First-principles data

* LaOBr (P4/nmm), on the r2SCAN structure: G0W0 and the Bethe-Salpeter equation, for the lowest exciton, which may be dark or indirect calculated opt. band gap 5.80 eV [experiment: band gap = 5.35 eV (powder, diffuse reflectance)]
* cubic silver phosphate, at the r²SCAN equilibrium geometry: G0W0 and the Bethe-Salpeter equation, for the lowest exciton, which may be dark or indirect (remark: estimated for the indirect exciton, with the direct one at 2.27 eV) calculated opt. band gap 2.12 eV